First-principles data

LuMn4Al8 in I4/mmm by revPBE → calculated E_gap 0.00 eV
ordered Hf0.5Zr0.5O2 in No. 115 by vdW-DF → average volume per atom 11.8 A^3/atom
Ca3GeAs in No. 221 by PBEsol → average volume per atom 32.2 A^3/atom
EuCo2Al9 in No. 191 by PBE → lattice constant a 7.877 Å, length of lattice vector c 3.878 Å, ρ 4.085 g/cm^3, average distance from each atom to its closest neighbor 2.510 Å, min. Co–1NN distance 2.274 Å, longest Co bond length in the first coordination shell 2.544 Å [lab value: a = 7.865, c = 3.898 Å (293 K, diffraction)]
LaSnAlTiO6 in No. 216, -1% uniaxial strain along [111] by PBE (remark: doubtful: the cell's symmetry or starting geometry may have kept it from a lower structure) → directional harmonic mean hole mass ⟨1/mh*⟩⁻¹ 0.877 m_e, strain-induced change in total energy 1.087 meV per atom, stress along the uniaxial loading direction (positive for tension) -2.866 GPa
BaNi2As4 in Fddd by PBE → net magnetic moment μ 0.00 Bohr magnetons per atom
GaAl3N4 in P3m1 by PBEsol → lattice constant a 3.130 Å, length of lattice vector c 10.08 Å, ρ 4.013 g/cm^3, average distance from each atom to its closest neighbor 1.902 Å
ordered Ge0.75Si0.25 in No. 115, -3% biaxial strain in the (100) plane by rVV10 → average volume per atom 22.2 A^3/atom
PbSi5Ge6 in No. 156, -1.5% uniaxial strain along [0001] by AM05 → density of states within about 0.4 eV of the Fermi energy 0.112 states/eV per atom
SnSiO4 in P2, -1% uniaxial strain along [010] by r2SCAN → me* 0.48 m_e
phosgenite-type Pb2CO3Br2 by r2SCAN → me* 0.53 m_e
S2MoO9 in No. 65 by PBE → density of states within about 0.4 eV of the Fermi energy 0.299 states/eV per atom
ordered In0.75Al0.25As0.75Sb0.25 in No. 160 by PBEsol → heat of formation -0.16 eV atom⁻¹
zincblende GaBi, -1% biaxial strain in the (110) plane by PET-MAD-S 1.6 (machine-learned potential) → frequency of the lowest Γ-point optical mode (negative values denote imaginary frequencies) 188.4 1/cm
Ni2Cu in No. 139 by PBEsol (remark: doubtful) → avg. NN distance at the Ni site (6 neighbors) 2.359 Å
HfZr3O8 in Cmmm by SevenNet-l3i5 (machine-learned potential) → average volume per atom 13.2 A^3/atom
ordered ZnSe0.5Te0.5 in No. 160, +0.5% biaxial strain in the (0001) plane by PET-OMat-S (machine-learned potential) → strain-induced change in total energy 0.438 meV per atom, average of the two in-plane principal stresses (tension taken as positive) 0.507 GPa
ScGe2TaO6 in No. 225 by PBE → me* 0.29 m_e
wurtzite CdO by HSE03 → calculated E_gap 0.90 eV [lab value: CdO (Fm-3m): optical gap = 2.5 eV]
Ca2CuO3 in No. 71 by MACE-MPA-0 (machine-learned potential) → average volume per atom 12.9 A^3/atom [lab value: volume = 12.56 Å³/atom (diffraction)]
LaScO3 in No. 12 by MACE-MPA-0 (machine-learned potential) (remark: without LO-TO splitting) → highest-frequency Γ mode without LO–TO splitting 559 1/cm
klockmannite CuSe in No. 194, +2% uniaxial strain along [0001], other dimensions held by PBEsol → density of states within about 0.4 eV of the Fermi energy 0.328 states/eV per atom, strain-induced change in total energy 3.125 meV per atom, stress along the uniaxial loading direction (positive for tension) 2.605 GPa
BaCaOS in No. 160 by PBE → heat of formation -2.25 eV atom⁻¹
SnMoS4 in P-6m2 by PBE0 → calculated lowest direct band-gap energy E_dir 2.128 eV